formula; symmetry; case; functional; result; measured
LaCuSi; #194; -; GGA-PBEsol; "ρ 6.16 g cm⁻³; total density of states (TDOS) at EF 0.38 per eV per atom"; -
tripotassium hexafluoronickelate; #139; -; r2SCAN+U; calculated minimum direct band gap 1.26 eV; -
Li2Ba2BeSi5O14; #5; gap: G0W0; the Bethe-Salpeter equation (on r2SCAN's bands, from G0W0's gap); calculated lowest dipole-allowed excitonic transition energy (using the G_0W_0 gap) 7.66 eV; -
Mg4NiSiH4; #12; -; HSE; calculated minimum direct band gap 1.35 eV; -
Y3Cu3Sb4; #220; -; GGA-PBE; calculated bandgap energy 0.33 eV; -
arsenopyrite-type FeSbS; -; -; HSE; calculated minimum direct band gap 1.70 eV; -
Ir2CoGe; #140; -; r²SCAN; net magnetization 0.00 μB/atom; -
Pd5PtCu2; #129; -; r²SCAN; formation energy per atom -0.07 eV/atom; -
layered LiFeO2; R-3m; -; r²SCAN; "ρ 4.35 g cm⁻³; decomposition energy ΔEd (compound minus competing phases) 62 meV/atom; E_coh 4.85 eV/atom"; LiFeO2 (cubic, Fm-3m): density 4.368 g/cm³ (single crystal)
lithium cobaltate; #122; -; r²SCAN; volume per atom 10.7 Å3/atom; LiCoO2 (R-3m): volume 8.04 Å³/atom (298 K, diffraction)
Ni2FeCl6; #136; -; r2SCAN+U; "ρ 3.53 g cm⁻³; decomposition energy ΔEd (compound minus competing phases) 57 meV/atom"; -
Rb2FeO3; #63; -; r2SCAN+U; "ρ 4.50 g cm⁻³; decomposition energy ΔEd (compound minus competing phases) 22 meV/atom"; -
BaInAlSe4; #40; -; HSE; calculated minimum direct band gap 3.35 eV; -
Cs2NiAs2; #63; -; r²SCAN; "ρ 4.87 g cm⁻³; decomposition energy ΔEd (compound minus competing phases) -34 meV/atom; E_coh 2.90 eV/atom"; -
KCd4Pb; Cmcm; -; r²SCAN; "ρ 6.61 g cm⁻³; decomposition energy ΔEd (compound minus competing phases) 41 meV/atom; E_coh 1.44 eV/atom; total density of states (TDOS) at EF 0.30 per eV per atom"; -
LuMg2TaO6; #146; -; r²SCAN; formation energy per atom -3.27 eV/atom; -
CaAgSb; Pnma; -; GGA-PBE; net magnetization 0.00 μB/atom; -
VF4; P21/c; -; r2SCAN+U+rVV10; formation energy per atom -2.98 eV/atom; formation enthalpy -335.4 kcal/mol (298 K)
Rb2KAu6; #123; -; r²SCAN; "ρ 7.91 g cm⁻³; decomposition energy ΔEd (compound minus competing phases) 98 meV/atom; E_coh 2.77 eV/atom; total density of states (TDOS) at EF 0.38 per eV per atom"; -
CoCrO(PO4); P4122; -; r2SCAN+U; volume per atom 10.9 Å3/atom; -
Ti3RhB4; #47; -; GGA-PBE; "modulus of rigidity (G) 184 GPa; Young's modulus 437 GPa"; -
BaCaO2; #194; -; GGA-PBE; net magnetization 0.00 μB/atom; -
Mn5O4F2; #5; -; r2SCAN+U; "ρ 4.39 g cm⁻³; decomposition energy ΔEd (compound minus competing phases) 50 meV/atom"; -
lanthanum orthotantalate; #88; -; HSE; calculated bandgap energy 6.41 eV; -